Simulation summary

Task: estimate the DFT-HSE06 result for TiMoSi₂C₄ (space group P3m1).
Answer: volume 11.6 Å³/atom

Task: estimate the AM05+U result for MgCd₂ZnSe₄ (space group R3m).
Answer: electron effective mass 0.10 m_e

Q: What does DFT-r2SCAN give for Hg₂Cd₂SeTe₃ (space group Fmm2)?
A: The volume is 33.8 Å³/atom.

Q: What does DFT-PBEsol give for In₄Bi (space group P3̄m1)?
A: The formation energy is 0.02 eV/atom.

Task: estimate the OFR2 result for V₂GaC (space group R3m).
Answer: density of states within about 0.2 eV of the Fermi level 0.539 states/eV per atom and mean Fermi velocity 3.177 10⁵ m/s

Task: estimate the DFT-HSE06 result for Sc₃LiIn₃Si₂ (space group P6̄2m).
Answer: volume 19.3 Å³/atom

Q: What does PET-OMat-S (machine-learned potential) give for LiFeF₆ (space group R3̄) (remark: without LO-TO splitting)?
A: The highest zone-center phonon is 611 cm-1.

Q: What does DFT-PBEsol give for W₄Nb₇Mo (space group I4/mmm) (constrained to the Ta₄Nb₇Mo lattice)?
A: The mean distance to the nearest neighbour is 2.814 Å and the mean distance from the W site to its 8 nearest neighbours is 2.816 Å.

Q: What does DFT-PBEsol give for Sr₂ZnSe₂F₂ (space group P4̄m2)?
A: The static dielectric constant is 11.7.

Q: What does DFT-r2SCAN give for CaInAlCl₆ (space group P312)?
A: The density is 2.486 g/cm³, the mean distance to the nearest neighbour is 2.482 Å, the lattice constant a is 6.691 Å, the lattice constant c is 6.799 Å and the mean distance from Cl to its nearest neighbour is 2.345 Å.

Q: What does DFT-r2SCAN give for AgCuCdGeSe3S (space group P1) (remark: doubtful: the gap is so narrow that the bands may be inverted)?
A: The electron effective mass is 0.06 m_e.

Q: What does DFT-HSE06 give for LaNiAs (space group P63/mmc) (remark: without LO-TO splitting)?
A: The highest zone-center phonon is 217 cm-1.

Q: What does DFT-r2SCAN give for BeLiVO₄ (space group I4̄) ((100) plane strained biaxially by +2.25%)?
A: The lowest optical phonon at the zone centre (negative if imaginary) is 221.5 cm⁻¹, the mean electronic relative permittivity is 3.306 and the long-wavelength refractive index (mean over directions) is 1.818.

Task: estimate the PET-MAD-S 1.6 (machine-learned potential) result for MoAl₃Cu₂ (space group P4/mmm).
Answer: volume 13.7 Å³/atom

Task: estimate the DFT-r2SCAN result for NaLi₂ScP₂ (space group P3̄m1).
Answer: static dielectric constant 38.4

Task: estimate the HSEsol result for Mg₆AgGa (space group I4/mmm).
Answer: calculated band gap 0.00 eV

Q: What does LAK give for GaAlB₂N₄ (space group Pm)?
A: The volume is 8.4 Å³/atom.

Task: estimate the DFT-HSE06 result for CuAl₂SeTe₃ (space group P1).
Answer: formation energy -0.48 eV/atom

Task: estimate the PET-MAD-S 1.6 (machine-learned potential) result for Li₂TlAsS₄ (space group I4̄2m).
Answer: shear modulus (Hill average) 13.89 GPa, Young's modulus (Hill average) 36.25 GPa, elastic constant C11 56.18 GPa, elastic constant C12 29.82 GPa, elastic constant C13 20.12 GPa and elastic constant C33 36.84 GPa

Task: estimate the PET-OMat-S+D3(BJ) (machine-learned potential) result for 1T-tin(IV) selenide (space group P3̄m1).
Answer: volume 25.7 Å³/atom
Experiment gives SnSe2 (P-3m1) a volume of 25.74 Å³/atom (diffraction).

Task: estimate the rev-vdW-DF2 result for Sn₂Pt₂S₄TeSe₃ (space group Cm) (remark: doubtful: it includes the strain energy of another functional's geometry).
Answer: formation energy -0.38 eV/atom

Q: What does DFT-r2SCAN give for InS (indium(II) sulfide) (space group Pnnm) ((001) plane strained biaxially by +1.6%)?
A: The calculated smallest direct gap is 2.049 eV.
In the lab, unstrained InS (orthorhombic, Pnnm) shows a smallest direct gap of 2.58 eV (single crystal, 10 K, optical absorption).

Task: estimate the DD-r²SCANH result for MgZnS2 (space group I-42d).
Answer: calculated smallest direct gap 4.792 eV

Task: estimate the DFT-r2SCAN result for BaMg₃O₄ (space group Pm3̄m).
Answer: formation energy -2.26 eV/atom

Task: estimate the DFT-PBEsol result for defect chalcopyrite CdAl₂Te₄.
Answer: elastic constant C13 25.03 GPa, elastic constant C33 45.13 GPa, elastic constant C44 24.94 GPa, Poisson's ratio (Hill average) 0.261, longitudinal speed of sound in a polycrystal 3.231 km/s and transverse speed of sound in a polycrystal 1.836 km/s

Q: What does DFT-r2SCAN give for Hf₂NbN₃ (space group Immm)?
A: The volume is 11.3 Å³/atom.

Q: What does DFT (LDA) give for ordered Mg₀.₅Zn₀.₅O (space group Pmc2₁)?
A: The calculated band gap is 2.17 eV.
Measurements on Mg0.5Zn0.5O (alloy) find a band gap of 4.5 eV (film, metastable solid solution).

Task: estimate the DFT-PBEsol result for BaZnSnSi₂ (space group I4̄m2).
Answer: lowest optical phonon at the zone centre (negative if imaginary) 91.14 cm⁻¹, resistivity from phonons at 300 K (in the basal plane) 26.41 μΩ cm, resistivity from phonons at 300 K (along c) 281.6 μΩ cm, electron-phonon coupling constant λ 0.801 and electrons' mean free path at 300 K 5.152 nm

Task: estimate the DFT-HSE06 result for ordered Ni₂Ge₀.₅Si₀.₅ (space group P4/mmm).
Answer: volume 12.6 Å³/atom

Q: What does SevenNet-l3i5 (machine-learned potential) give for HgSnSTe (space group C2/m) (remark: without LO-TO splitting)?
A: The highest zone-center phonon is 150 cm-1.

Task: estimate the DFT-r2SCAN result for Cs₅AgBr₄ (space group I4/mmm) (remark: without LO-TO splitting).
Answer: highest zone-center phonon 91 cm-1

Q: What does DFT-PBEsol give for ordered YGa₀.₅Al₀.₅ (space group P4/mmm)?
A: The calculated band gap is 0.00 eV.